{"formula": "Bi-IV", "sg": "Cmce", "measured": "Bi (R-3m): volume 35.38 Å³/atom (diffraction)", "xc": "r2SCAN+rVV10", "V/N [Å3/atom]": 31.7}
{"formula": "La5InAl5", "sg": "P-6m2", "xc": "r²SCAN", "V/N [Å3/atom]": 26.6}
{"formula": "orthorhombic PtAu14In intermetallic", "sg": "Amm2", "xc": "r²SCAN", "V/N [Å3/atom]": 17.6}
{"formula": "orthorhombic Hf5Ge2Sb2", "sg": "Cmce", "xc": "r²SCAN", "V/N [Å3/atom]": 20.6}
{"formula": "ZrTiI6", "sg": "C2/m", "xc": "r2SCAN+U+rVV10", "V/N [Å3/atom]": 38.2}
{"formula": "hexagonal LaYPd4Sn2 intermetallic", "sg": "P-6m2", "xc": "r²SCAN", "V/N [Å3/atom]": 21.1}
{"formula": "tetragonal NbRu2Ir intermetallic", "sg": "P4/mmm", "xc": "r²SCAN", "V/N [Å3/atom]": 14.6}
{"formula": "monoclinic C17H10Br2F2N6", "sg": "P2_1/m", "xc": "r2SCAN+rVV10", "V/N [Å3/atom]": 11.2}
{"formula": "monoclinic thallium copper fluoride (TlCuF5)", "sg": "C2/c", "xc": "r2SCAN+U", "V/N [Å3/atom]": 14.4}
{"formula": "Cr2NiRu", "sg": "I4/mmm", "xc": "r²SCAN", "V/N [Å3/atom]": 12.5}
{"formula": "ScPt2Au", "sg": "P4/mmm", "xc": "r²SCAN", "V/N [Å3/atom]": 16.3}
{"formula": "orthorhombic Sc3Pd4Zn4 intermetallic", "sg": "Immm", "xc": "r²SCAN", "V/N [Å3/atom]": 17.2}
{"formula": "tetragonal thallium silver zinc fluoride (Tl2AgZnF6)", "sg": "I4/mmm", "xc": "r²SCAN", "V/N [Å3/atom]": 15.5}
{"formula": "Sr2Pd7Al12", "sg": "P-6", "xc": "r²SCAN", "V/N [Å3/atom]": 17.3}
{"formula": "HfCu2Zn3", "sg": "P6/mmm", "xc": "r²SCAN", "V/N [Å3/atom]": 14.3}
{"formula": "rhombohedral cobalt chromium oxide (CoCrO3)", "sg": "R-3", "xc": "r2SCAN+U", "V/N [Å3/atom]": 9.1}
{"formula": "monoclinic calcium mercury chloride (CaHg3Cl8)", "sg": "Cm", "xc": "r2SCAN+rVV10", "V/N [Å3/atom]": 32.2}
{"formula": "monoclinic ZrZn11Ga intermetallic", "sg": "C2/m", "xc": "r²SCAN", "V/N [Å3/atom]": 14.7}
{"formula": "orthorhombic strontium lanthanum nickel germanide (SrLaNi2Ge4)", "sg": "Amm2", "xc": "r²SCAN", "V/N [Å3/atom]": 19.5}
{"formula": "Y4AuAl12", "sg": "Im-3m", "xc": "r²SCAN", "V/N [Å3/atom]": 19.1}
{"formula": "rhombohedral strontium plutonium bromide (SrPuBr4)", "sg": "R-3m", "xc": "r2SCAN+rVV10", "V/N [Å3/atom]": 32.3}
{"formula": "tetragonal Sc2Rh4InGa intermetallic", "sg": "P4/mmm", "xc": "r²SCAN", "V/N [Å3/atom]": 15.6}
{"formula": "monoclinic strontium cadmium tantalum oxide (Sr3CdTa2O9)", "sg": "C2", "xc": "r²SCAN", "V/N [Å3/atom]": 13.7}
{"formula": "Sc3Ni8Pt", "sg": "R3m", "xc": "r²SCAN", "V/N [Å3/atom]": 13.0}
{"formula": "monoclinic CaN2H6Br2", "sg": "C2/m", "xc": "r2SCAN+rVV10", "V/N [Å3/atom]": 15.3}
{"formula": "TaNb2Ru3", "sg": "Pmma", "xc": "r²SCAN", "V/N [Å3/atom]": 15.8}
{"formula": "monoclinic copper manganese chloride (CuMnCl5)", "sg": "C2/c", "xc": "r2SCAN+U+rVV10", "V/N [Å3/atom]": 22.6}
{"formula": "trigonal GaTlTeO6", "sg": "P-31c", "xc": "r²SCAN", "V/N [Å3/atom]": 12.0}
{"formula": "trigonal lanthanum gold arsenide (LaAuAs)", "sg": "P3m1", "xc": "r²SCAN", "V/N [Å3/atom]": 24.1}
{"formula": "tetragonal CaRh4In3 intermetallic", "sg": "P4/mmm", "xc": "r²SCAN", "V/N [Å3/atom]": 17.0}
{"formula": "tetragonal Eu2Ba2Sb2O", "sg": "I4/mmm", "xc": "r2SCAN+rVV10", "V/N [Å3/atom]": 31.5}
{"formula": "Zr2Pt2Ge", "sg": "P4/mbm", "xc": "r²SCAN", "V/N [Å3/atom]": 18.8}